{"formula": "CoAl2", "sg": "P-3m1", "xc": "DFT (PBEsol)", "volume [Å^3/atom]": 13}
{"formula": "CrMoN2", "sg": "No. 156", "xc": "DFT (PBE)", "remark": "doubtful", "average DOS within approximately ±0.2 eV of the Fermi level [states/eV per atom]": 0.576}
{"formula": "AuScZn2", "sg": "No. 225", "case": "in the unit cell of AuAgZn2", "xc": "PBE+SOC", "average DOS within approximately ±0.2 eV of the Fermi level [states/eV per atom]": 0.293, "Fermi-surface average of v_F [10⁵ m/s]": 6.286}
{"formula": "thortveitite-type Mn2V2O7", "case": "-1.2% uniaxial strain parallel to [010]", "measured": "unstrained Mn2V2O7 (C2/m): volume = 12.85 Å³/atom (diffraction)", "xc": "DFT (PBE)", "volume [Å^3/atom]": 13}
{"formula": "Sr2IrO2S2", "sg": "No. 139", "xc": "DFT (PBE)", "average DOS within approximately ±0.2 eV of the Fermi level [states/eV per atom]": 0.568, "spin polarization around the Fermi energy [%]": -33.09, "maximum local spin moment [Bohr magnetons]": 0.520}
{"formula": "Ni5Te8", "sg": "No. 12", "xc": "PET-OMat-S (machine-learned potential)", "B_0 [GPa]": 64}
{"formula": "Ag2CuTi", "sg": "No. 123", "case": "P = 16 GPa", "xc": "EAM (force field)", "volume [Å^3/atom]": 15}
{"formula": "ScGaS3", "sg": "No. 156", "case": "P = 1 GPa", "xc": "PBE+D3(BJ)", "lattice parameter a [Å]": 3.671, "lattice parameter c [Å]": 8.772, "crystallographic density D_x [g/cc]": 3.420, "mean nearest-neighbour distance [Å]": 2.345, "longest S–neighbour distance in the first coordination sphere [Å]": 2.478, "volume strain ε_V [%]": -2.194}